DFT results

| Compound | Symmetry | Theory | Result | measured |
|---|---|---|---|---|
| Pb3(B3O7)(NO3) | Pnma | B3LYP | enthalpy of formation -1.73 eV per atom | - |
| hexagonal AlNiY | P-62m | MS2 | a 6.918 angstrom; unit-cell parameter c 3.887 angstrom | a = 7.039 Å (single crystal, single-crystal X-ray diffraction) |
| BaAl4Se7 | Pc | BLYP | enthalpy of formation -1.25 eV per atom | - |
| LuAu2 | I4/mmm | PET-MAD (a learned potential that was trained on r2SCAN), at its own relaxed structure and not DFT's | enthalpy of formation -0.89 eV per atom | - |
| hexagonal Cs2W3O12Te | P6_3 | revPBE | cell volume per atom 18.1 Å^3/atom | volume = 16.03 Å³/atom (296 K, diffraction) |
| orthorhombic Th2S3 | Pnma | SCAN | a 10.831 angstrom; cell length b 3.921 angstrom; unit-cell parameter c 10.979 angstrom | a = 10.99, b = 3.96, c = 10.85 Å (diffraction, on the paper's own axes) |
| orthorhombic RbTiO5As | Pna2_1 | r2SCAN+D3 | a 13.216 angstrom; cell length b 6.673 angstrom; unit-cell parameter c 10.719 angstrom | a = 13.218, b = 6.65, c = 10.761 Å (10 K, diffraction, on the paper's own axes) |
| KVO3 | Pbcm | HSE06+D3 | theoretical minimum direct energy gap 4.80 eV | band gap = 3.1 eV (powder, 295 K, diffuse reflectance) |